Within r2SCAN+SOC, Ca3SiS in P3m1 is found to have a calculated energy gap of 1.08 eV.

Ba2LaNbO6 in Fm-3m, no. 225 (in the unit cell of Ba2LuNbO6) was studied in MACE-MPA-0 (machine-learned potential), where its polycrystalline longitudinal sound velocity equals 6.610 km/s, its polycrystalline shear wave velocity equals 3.150 km/s and its Debye temperature ΘD from the average sound velocity equals 426.8 K.

H4MgO2Cl2 in C2/m, no. 12 was studied in HSEsol, where its calculated lowest direct bandgap equals 6.801 eV.

Within DFT (PBE), CrCdTe2 in R3m, no. 160 is found to have a magnetic moment per atom of 1.00 Bohr magnetons per atom.

Within r2SCAN meta-GGA, CuLi2Sb in Fm-3m, no. 225 is found to have a formation energy per atom of -0.30 eV/atom.

Within DFT (PBE), orthorhombic PtSi in Pnma (+2.4% biaxial strain in the (001) plane) is found to have a density of states within about 0.2 eV of the Fermi energy of 0.241 states/eV per atom, a strain energy of 13.12 meV/atom and a mean in-plane stress σ∥ (positive = tensile) of 5.526 GPa.

Fe2Au3Ni3 in P-4m2, no. 115 was studied in DFT-LDA, where its magnetic moment per atom equals 0.99 Bohr magnetons per atom.

Within DFT-LDA, Na3LiZn2S4 in Imm2 (at 10 GPa) is found to have a hole conductivity effective mass (directional harmonic mean) of 0.663 m_e.

Within DFT (PBEsol), matlockite-type BaFCl in P4/nmm, no. 129 is found to have a volume per atom of 22.8 Å³/atom. As measured, it has a volume of 23.25 Å³/atom (diffraction).

Mo4S3Se2Te3 in Pm, no. 6 (+1% biaxial strain parallel to (001)) was studied in HSE06@PBE, where its calculated lowest direct bandgap equals 1.390 eV.

ordered MoSe1.5Te0.5 in P3m1, no. 156 (uniaxially strained by +1% along [11-20]) was studied in HSE06@PBE, where its calculated energy gap equals 0.99 eV. Experimentally, MoSe1.5Te0.5 (alloy, P63/mmc) has an optical gap of 1.42 eV (1 layer, photoluminescence peak).

HoFe6Sn4Ge2 in P6/mmm, no. 191 was studied in DFT (PBE), where its formation energy per atom equals -0.18 eV/atom.

Within DFT (PBEsol), tungsten mononitride in P6_3mc, no. 186 (uniaxially strained by +1% along [0001]) is found to have a density of states within about 0.4 eV of the Fermi energy of 0.402 states/eV per atom, a strain energy of 1.700 meV/atom and an axial stress under uniaxial loading (tensile positive) of 5.882 GPa.

Within PET-OMat-S (machine-learned potential), Co3InPbS2 in R-3m is found to have a polycrystalline shear modulus in the Voigt-Reuss-Hill approximation of 47.65 GPa, a VRH-averaged elastic modulus E of 119.2 GPa, an elastic constant C11 of 140.4 GPa, an elastic constant C12 of 46.64 GPa, an elastic constant C13 of 44.55 GPa and an elastic constant C33 of 168.5 GPa.

Within TPSS, rock-salt ScN in Fm-3m (+3% biaxial strain in the (001) plane) is found to have a strain energy of 25.37 meV/atom and a mean in-plane stress σ∥ (positive = tensile) of 11.60 GPa.

copper in Fm-3m, no. 225 was studied in DFT (PBE), where its density of states within about 0.2 eV of the Fermi energy equals 0.298 states/eV per atom, its average vF equals 10.91 10⁵ m/s, its intraband plasma frequency ωp (isotropic average) equals 9.088 eV and its direction-averaged ρλ equals 6.534 10⁻¹⁶ Ω m². Experimentally, it has a plasma energy of 9.3 eV (optical constants).